Au3InSb2 [I4/mmm]
functional: r2SCAN meta-GGA
bulk modulus: 79 GPa

barium aluminate (BaAl2O4) [R-3m]
functional: r2SCANh
calculated band gap: 5.1 eV
experimental value: BaAl2O4 (P63): optical gap = 6.5 eV (roughly, at 10 K, by ultraviolet excitation spectroscopy, on a powder)